First-principles data

rock-salt rubidium bromide
functional: DFT (PBEsol)
unit-cell parameter a: 6.863 Å
ρ: 3.398 g cm⁻³
mean nearest-neighbor separation: 3.432 Å
shortest bond length from Rb to its first coordination sphere: 3.432 Å
longest Rb–neighbour distance in the first coordination sphere: 3.432 Å
lab value: a = 6.85 Å (rock-salt, 298 K), density 3.35 g/cm³ (single crystal, 300 K)

HfWS4 (P-4m2)
functional: DFT (PBEsol)
DOS within ~0.2 eV of E_F: 0.696 states/eV per atom

H3O9P3Sc2 (P63/m), biaxially strained by +2.4% in the (0001) plane
functional: SevenNet-0 (machine-learned potential)
remark: without LO-TO splitting
ω_max(Γ): 2314 cm⁻¹

As2CaGa2 (P21/c), using the BaGa2As2 cell parameters
functional: GLLB-SC
calculated minimum vertical band gap: 1.808 eV

In2GaNAs2 (Imm2)
functional: PET-MAD-S 1.6 (machine-learned potential)
formation energy per atom: -0.13 eV/atom

Al3As2Sb (P3m1), using the Al3P2Sb cell parameters
functional: DFT (PBEsol)
Voigt–Reuss–Hill shear modulus: 34.32 GPa
Hill-averaged Young's modulus: 91.06 GPa
elastic stiffness coefficient c11: 140.6 GPa
elastic stiffness coefficient c12: 63.47 GPa
elastic stiffness coefficient c13: 56.63 GPa

AlBGa2P4 (Pm), biaxially strained by -4.5% in the (001) plane
functional: DFT (PBEsol)
atomic volume: 16.7 Å³/atom

Sr2AsF (P4/mmm)
functional: SevenNet-l3i5 (machine-learned potential)
formation energy per atom: -2.16 eV/atom

ordered Si0.5Ge0.5F4 (C2/m)
functional: PET-MAD-S 1.6+D3(BJ) (machine-learned potential)
atomic volume: 10.8 Å³/atom

beta-tungsten
functional: EAM (force field)
atomic volume: 16.6 Å³/atom
lab value: volume 16.42 Å³/atom (diffraction)

In6LaSc (P4/mmm), +3.6% (001) biaxial strain, out-of-plane dimension fixed
functional: DFT (PBEsol)
mean nearest-neighbor separation: 3.248 Å
shortest bond length from In to its first coordination sphere: 3.208 Å
longest In–neighbour distance in the first coordination sphere: 3.388 Å

MoNTi (I41md), biaxially strained by +1.6% in the (001) plane
functional: SevenNet-l3i5 (machine-learned potential)
atomic volume: 12.4 Å³/atom